CuBa2H6 [I4/mmm] by PBEsol => energy of formation -0.36 eV/atom
Sc2Sr2O5 [P4/mmm] by r2SCAN => energy of formation -3.44 eV/atom
HfCuF6 [R-3] by PBEsol => energy of formation -2.90 eV/atom
Ta11Mo [Cmmm] by MACE-MPA-0 (machine-learned potential) => energy of formation -0.03 eV/atom
Mg3Cu4Al [I4/mmm] by PBEsol+D3(BJ) (remark: doubtful: it includes the strain energy of another functional's geometry) => energy of formation -0.13 eV/atom
C7H7ClN2O [P-1] by HSE06+D3(BJ) (remark: doubtful: it includes the strain energy of another functional's geometry) => energy of formation -0.25 eV/atom
CrMnNb4B4 [P4/m] by PBEsol => energy of formation -0.69 eV/atom
BaSrSn4O6 [Amm2] by PBEsol+D3 (remark: doubtful: it includes the strain energy of another functional's geometry) => energy of formation -1.90 eV/atom
Ni2RhIrMo4 [P4/mmm] by LDA => energy of formation -0.12 eV/atom
Pt2SnS4Se2 [P3m1] by LDA (remark: doubtful: it includes the strain energy of another functional's geometry) => energy of formation -0.44 eV/atom
BaB2GeO6 [R-3] by r2SCAN => energy of formation -2.61 eV/atom
Mg6Si2NF [Fm-3m] by HSE06 => energy of formation -0.66 eV/atom
TiC [Cmmm] by HSE06 => energy of formation -0.17 eV/atom; vs measured: TiC (Fm-3m): formation enthalpy = -186 kJ/mol (give or take 0.093, at 298 K)
ZnNa2SiS4 [Pc] by N12 (remark: doubtful: it includes the strain energy of another functional's geometry) => energy of formation -0.90 eV/atom
Ti4CuNi [P4/mmm] by r2SCAN => energy of formation -0.21 eV/atom
Tl4CuAg3Te8 [P-4] by PET-OMat-S+D3(BJ) (machine-learned potential) => energy of formation -0.04 eV/atom
In2Te5 [C2/m] by PBEsol => energy of formation -0.08 eV/atom; vs measured: In2Te5 (phase not stated): formation enthalpy = -175.3 kJ/mol, or -0.2596 eV/atom (298.15 K)
HfVCrN3 [P3m1] by WC (remark: doubtful: it includes the strain energy of another functional's geometry) => energy of formation -1.18 eV/atom
SrNi3B [Imma] by vdW-DF2 => energy of formation -0.36 eV/atom
Ir6NbHf [Fm-3m] by SevenNet-0 (machine-learned potential) => energy of formation -0.70 eV/atom
PtPdV6 [Pm-3] by revTPSS => energy of formation -0.28 eV/atom
HfZrNbSe6 [P3m1] by PET-OMat-S (machine-learned potential) (remark: doubtful: it relaxed to a cell whose proportions differ from the given one's by over 8%) => energy of formation -0.80 eV/atom
AuTa2 [C2/m] by PET-OMat-S (machine-learned potential) => energy of formation -0.03 eV/atom
Hf8TiFe11 [I4/m] by PBE => energy of formation -0.26 eV/atom
Li4Y4Se3STe4 [Pm] by SG4 (remark: doubtful: it includes the strain energy of another functional's geometry) => energy of formation -1.42 eV/atom
V2ZrN [P4/nmm] by r2SCAN+SOC => energy of formation -0.97 eV/atom
Y2Ni3SnGe4 [P-4m2] by AM05 (remark: doubtful: it includes the strain energy of another functional's geometry) => energy of formation -0.61 eV/atom
Rh5Lu2B4 [Fmmm] by PET-OMat-S (machine-learned potential) => energy of formation -0.71 eV/atom
Ga4Zn5Au [R-3m] by SG4 (remark: doubtful: it includes the strain energy of another functional's geometry) => energy of formation -0.02 eV/atom
PbSrTe2 [P4/mmm] by r2SCAN => energy of formation -1.27 eV/atom
Hg3Cd2S2Te3 [Cm] by BEEF-vdW => energy of formation -0.23 eV/atom
AlNi2Mg2 [Immm] by PBEsol => energy of formation -0.29 eV/atom